{"formula": "Zr3Al2N", "sg": "P4132, No. 213", "xc": "r²SCAN", "ΔE_f [eV/atom]": -0.97}
{"formula": "Hf2Ta2C3", "sg": "C2/m", "xc": "PBEsol", "rigidity modulus [GPa]": 155, "modulus of elasticity [GPa]": 380}
{"formula": "Ti12O25", "sg": "C2/m", "xc": "r²SCAN", "density ρ [g cm⁻³]": 3.76, "signed distance to the hull of all other phases (positive above) [meV per atom]": 18, "cohesive energy per atom [eV/atom]": 6.66}
{"formula": "GdSb17As6TeS35", "sg": "P1", "xc": "r²SCAN+rVV10", "volume per atom [Å^3/atom]": 24.7}
{"formula": "Pb2MgTeO6", "sg": "R3, No. 146", "xc": "HSE06", "theoretical min. direct gap [eV]": 4.38}
{"formula": "SmYGe2", "sg": "Pmn21, No. 31", "xc": "PBEsol", "average formation energy E_f for a vacancy set [eV]": 2.10}
{"formula": "Ga4SeS3", "sg": "R3m", "xc": "r²SCAN", "total magnetic moment per atom [μB per atom]": 0.00}
{"formula": "SrAlSbO", "sg": "P63mc, No. 186", "xc": "r²SCAN+rVV10", "rigidity modulus [GPa]": 36, "modulus of elasticity [GPa]": 89}
{"formula": "Ta2O5", "sg": "Pnma, No. 62", "xc": "r²SCAN", "theoretical min. direct gap [eV]": 3.56, "experiment": "Ta2O5 (Amm2): band gap = 4.0 eV (powder, diffuse reflectance)"}
{"formula": "Sr3Mg4Si4", "sg": "I4/mmm, No. 139", "xc": "r²SCAN", "ΔE_f [eV/atom]": -0.43}
{"formula": "Co2CuBeSi4", "sg": "R-3m", "xc": "r²SCAN", "rigidity modulus [GPa]": 78, "modulus of elasticity [GPa]": 201}
{"formula": "MgHfNb6O11", "sg": "P21/m, No. 11", "xc": "r²SCAN0", "volume per atom [Å^3/atom]": 12.8}
{"formula": "WOs2Ir", "sg": "P2/m, No. 10", "xc": "r²SCAN", "theoretical E_gap [eV]": 0.00}
{"formula": "Nb6PtCd", "sg": "Pm-3, No. 200", "xc": "r²SCAN", "density ρ [g cm⁻³]": 10.08, "signed distance to the hull of all other phases (positive above) [meV per atom]": 91, "cohesive energy per atom [eV/atom]": 5.83, "density of states at the Fermi level [per eV per atom]": 1.26}
{"formula": "ordered In0.25Ga0.5Al0.25Te", "sg": "P3m1, No. 156", "xc": "r²SCAN+rVV10", "volume per atom [Å^3/atom]": 31.9}
{"formula": "KAc2AsTe2", "sg": "P-3m1, No. 164", "case": "V_Te⁰", "xc": "r²SCAN+rVV10", "total magnetic moment change ΔM upon vacancy formation [Bohr magnetons]": 0.00}
{"formula": "Hf4Sb2Te3S8", "sg": "P3, No. 143", "xc": "r²SCAN+rVV10", "bulk modulus K [GPa]": 22}
{"formula": "Sb7Te", "sg": "R-3m", "xc": "r²SCAN+rVV10", "rigidity modulus [GPa]": 10, "modulus of elasticity [GPa]": 27}
{"formula": "Rb6BaBi4Zr4O18", "sg": "P2/m", "xc": "r²SCAN", "density ρ [g cm⁻³]": 5.73, "signed distance to the hull of all other phases (positive above) [meV per atom]": 43, "cohesive energy per atom [eV/atom]": 5.10}
{"formula": "Hf4Zr7TaN12", "sg": "C2/m, No. 12", "xc": "r²SCAN", "ΔE_f [eV/atom]": -1.84}
{"formula": "Ta4SiB5", "sg": "Cmcm, No. 63", "xc": "r²SCAN", "total magnetic moment per atom [μB per atom]": 0.00}
{"formula": "NaBaAgSiO4", "sg": "P-42c", "case": "(101) surface, slab: large", "xc": "the study of adsorption in HSE06 (starting from r²SCAN's structures)", "HSE06 adsorption energy of CO [eV]": -1.39}
{"formula": "K2AgSbS3", "sg": "P213", "xc": "mBJ", "theoretical TB-mBJ bandgap [eV]": 2.76}
{"formula": "Sm3Os4Ge13 (110) surface", "sg": "Pm-3n, No. 223", "xc": "r²SCAN", "γ_surf [J m-2]": 1.21}